Calculated properties

| compound | symmetry | experiment | functional | volume [Å³ per atom] |
|---|---|---|---|---|
| Rb2HOBr | P21/m | - | HSE | 27.2 |
| Cu2ZnGeTe3Se | Cm | - | r²SCAN | 25.8 |
| zinc blende CuCl | - | volume 19.90 Å³/atom (diffraction) | SevenNet-0 (machine-learned potential) | 19.8 |
| Sc3AsS2 | P-3m1, trigonal | - | r²SCAN+SOC | 18.6 |